Simulation summary

ordered Hf₀.₅Zr₁.₅Au (space group P4mm, #99) / DFT-r2SCAN / formation energy: -0.46 eV/atom
ReFe₄ (space group I4/mmm, #139) / TM / formation energy: 0.01 eV/atom
Hg₄Ag₃ (space group I4/mmm, #139) / DFT-r2SCAN / formation energy: 0.06 eV/atom; vs expt.: Hg4Ag3 (phase not stated): formation enthalpy -1.3 kJ/mol, or -0.0019 eV/atom
MgScAg₄ (space group F-43m, #216) / r2SCAN+D3(BJ)-ATM+SOC / formation energy: -0.10 eV/atom
Ca₄CuZn (space group P4/mmm, #123) / DFT (LDA) / formation energy: -0.09 eV/atom
Hg₄SnSe₃Te₂ (space group R3m, #160) / TM (remark: doubtful: it includes the strain energy of another functional's geometry) / formation energy: -0.15 eV/atom
SrPd₂Ga₃ (space group P6/mmm, #191) / PET-OMat-S (machine-learned potential) / formation energy: -0.61 eV/atom
SrZrAg₂ (space group P4/mmm, #123) / DFT-r2SCAN / formation energy: -0.03 eV/atom
MgYScPd₂ (space group I-4m2, #119) / DFT-PBEsol / formation energy: -0.61 eV/atom
SrPbFeTaO₆ (space group F-43m, #216) / DFT-r2SCAN (remark: not the ground state) / formation energy: -2.47 eV/atom
ordered Ba₀.₅Sr₁.₅MgAsP (space group Cm, #8) / DFT-r2SCAN / formation energy: -1.24 eV/atom
AlB2-type NbB2 (space group P6/mmm) / optB88-vdW (remark: doubtful: it includes the strain energy of another functional's geometry) / formation energy: -0.67 eV/atom; vs expt.: formation enthalpy -181 kJ/mol (298 K, direct synthesis calorimetry)
Cd2BaP2 (space group I4/mmm) / vdW-DF-C09 / formation energy: -0.63 eV/atom
TiTaNbRh (space group F-43m, #216) / DFT-r2SCAN / formation energy: -0.36 eV/atom
LaRhGa (space group Amm2, #38) / DFT-PBEsol / formation energy: -0.73 eV/atom
Pd₄CuAuSn₄ (space group C2/m, #12) / MACE-MPA-0 (machine-learned potential) / formation energy: -0.37 eV/atom
Hf₂MnRh (space group P4/mmm, #123) / RPA@r2SCAN / formation energy: -0.62 eV/atom
Sr₃PdAs₄ (space group Immm, #71) / DFT-r2SCAN / formation energy: -1.06 eV/atom
Ca4PI5 (space group C2/m) / DFT-HSE06 / formation energy: -1.77 eV/atom
Sn2PtS3Se3 (space group Cm) / DFT-r2SCAN (remark: doubtful: it includes the strain energy of another functional's geometry) / formation energy: -0.47 eV/atom
Sc2Si (space group P63/mmc) / r2SCAN-L / formation energy: -0.53 eV/atom
CaMgPd₆ (space group P4/mmm, #123) / DFT (LDA) / formation energy: -0.49 eV/atom
AgYAl (space group P6₃/mmc, #194) / MACE-MPA-0 (machine-learned potential) / formation energy: -0.41 eV/atom
SrAg2P (space group I-4m2) / r2SCAN+rVV10 (remark: doubtful: it includes the strain energy of another functional's geometry) / formation energy: -0.43 eV/atom
HfPd2Al (space group P63/mmc) / DFT-HSE06 (remark: doubtful: it includes the strain energy of another functional's geometry) / formation energy: -0.98 eV/atom
stannite-type CZTS / DFT-PBEsol / formation energy: -0.49 eV/atom; vs expt.: Cu2ZnSnS4 (I-4): formation enthalpy -468 kJ/mol (at 298 K, by reaction calorimetry from simple sulphides)
ordered Rb₀.₈K₀.₂H (space group R-3m, #166) / optB88-vdW / formation energy: -0.16 eV/atom
MgGaAlSe3Te (space group P1) / DFT-r2SCAN / formation energy: -0.94 eV/atom
Ag₅AuZn₄ (space group C2, #5) / DFT (LDA) (remark: doubtful: it includes the strain energy of another functional's geometry) / formation energy: -0.08 eV/atom
Na₂SnZrSe₄ (space group P2/m, #10) / DFT (LDA) / formation energy: -1.15 eV/atom
D03 Fe₃Ga / DFT-HSE06 / formation energy: -0.07 eV/atom
ordered HgSe₀.₅Te₀.₅ (space group I-42d, #122) / DFT-PBEsol / formation energy: -0.17 eV/atom